Calculated properties

With HSE06, of the electrons alone, at long wavelengths, we obtain for BeAl2S4 in I-4 a refractive index of 2.149 and a birefringence of 0.004.

With r²SCAN, of the electrons alone, at long wavelengths, we obtain for Li4Sr3Si2N6 in C2/m a refractive index of 2.166 and a birefringence of 0.099.

Calculations on LiCa2SiN3 in C2/m with r²SCAN, of the electrons alone, at long wavelengths yield a refractive index of 2.184 and a birefringence of 0.068.

Calculations on Rb4WRe2O12 in P-3m1 with r²SCAN, of the electrons alone, at long wavelengths yield a refractive index of 1.595 and a birefringence of 0.025.

Calculations on aluminium thiophosphate (AlPS4) in P-42c with r²SCAN, of the electrons alone yield a refractive index of 1.957 and a birefringence of 0.060.

With r²SCAN, of the electrons alone, at long wavelengths, we obtain for BaLa2PdO5 in P4/mbm a refractive index of 2.289 and a birefringence of 0.093.

With r²SCAN, of the electrons alone, at long wavelengths, we obtain for TlC4N3 in R-3c a refractive index of 1.828 and a birefringence of 0.316.

Calculations on tantalum oxydichloride (TaOCl2) in C2/m with r²SCAN, of the electrons alone, at long wavelengths yield a refractive index of 2.113 and a birefringence of 0.554.

With r²SCAN, of the electrons alone, at long wavelengths, we obtain for Sr2SiS4 in P21 a refractive index of 2.084 and a birefringence of 0.010.

With r²SCAN, of the electrons alone, we obtain for CuBe2GaS4 in I-42m a refractive index of 2.448 and a birefringence of 0.021.

Calculations on Ag3Ir(CN)6 in Cm with r²SCAN, of the electrons alone, at long wavelengths yield a refractive index of 1.702 and a birefringence of 0.287.

Calculations on PtPS in P21/c with r²SCAN, of the electrons alone yield a refractive index of 3.529 and a birefringence of 0.490.

Calculations on CaZn2P2 in P-3m1 with r²SCAN, of the electrons alone, at long wavelengths yield a refractive index of 3.110 and a birefringence of 0.066.

With r²SCAN, of the electrons alone, we obtain for half-Heusler ZrPtSn a refractive index of 3.949 and a birefringence of 0.000.

Calculations on NaHfF5 in R-3 with r²SCAN, of the electrons alone, at long wavelengths yield a refractive index of 1.501 and a birefringence of 0.008.

With r²SCAN, of the electrons alone, at long wavelengths, we obtain for Sr4Ga3Al3O12Te in P-43n a refractive index of 1.728 and a birefringence of 0.000.

Calculations on InTiNbN4 in Cmc21 with r²SCAN, of the electrons alone, at long wavelengths yield a refractive index of 3.699 and a birefringence of 0.536.

Calculations on Ca3WO6 in R3 with PBEsol, of the electrons alone, at long wavelengths yield a refractive index of 2.055 and a birefringence of 0.022.

Calculations on Be2Al2S5 in P1 with r²SCAN, of the electrons alone yield a refractive index of 2.181 and a birefringence of 0.012.

With r²SCAN, of the electrons alone, at long wavelengths, we obtain for Na2Ti5O11 in C2/m a refractive index of 2.205 and a birefringence of 0.239.

Calculations on Be2GeO4 in R-3 with r²SCAN, of the electrons alone, at long wavelengths yield a refractive index of 1.727 and a birefringence of 0.018. In experiments on it, the refractive index is 1.72 (powder, at 589 nm, in the basal plane, grain immersion in white light).

With r²SCAN, of the electrons alone, at long wavelengths, we obtain for willemite (zinc orthosilicate) a refractive index of 1.725 and a birefringence of 0.030. In the lab, it shows a refractive index of 1.691 (willemite, at 589 nm) and a size of the birefringence of 0.03 (willemite, at 589 nm).

With r²SCAN, of the electrons alone, at long wavelengths, we obtain for K3ScSi2O7 in P63/mmc a refractive index of 1.661 and a birefringence of 0.021.

Calculations on K2MgZrO4 in C2/m with r²SCAN, of the electrons alone, at long wavelengths yield a refractive index of 1.838 and a birefringence of 0.130.

Calculations on lithium aluminum hexafluoride (Li3AlF6) in R-3 with r²SCAN, of the electrons alone, at long wavelengths yield a refractive index of 1.387 and a birefringence of 0.016. Measurements on Li3AlF6 (Pna21) find a refractive index of 1.3714.

Calculations on Rb3LuGe3O9 in Pna21 with r²SCAN, of the electrons alone, at long wavelengths yield a refractive index of 1.639 and a birefringence of 0.002.

With r²SCAN, of the electrons alone, at long wavelengths, we obtain for AgBiO2 in P21/m a refractive index of 2.393 and a birefringence of 0.251.

Calculations on disodium carbonate (Na2CO3) in Cc with PBEsol, of the electrons alone yield a refractive index of 1.540 and a birefringence of 0.155. Experiment gives Na2CO3 (C2/m) a refractive index of 1.535 (powder).

Calculations on Li2BeH4 in Fd-3m with r²SCAN, of the electrons alone, at long wavelengths yield a refractive index of 1.920 and a birefringence of 0.000.

With r²SCAN, of the electrons alone, at long wavelengths, we obtain for Mg5ScAl7Si5N18 in P1 a refractive index of 2.073.

With r²SCAN, of the electrons alone, at long wavelengths, we obtain for NaAlSiS4 in I-4 a refractive index of 2.038 and a birefringence of 0.010.

Calculations on calcium metatantalate (CaTa2O6) in P-31m with r²SCAN, of the electrons alone, at long wavelengths yield a refractive index of 1.992 and a birefringence of 0.331.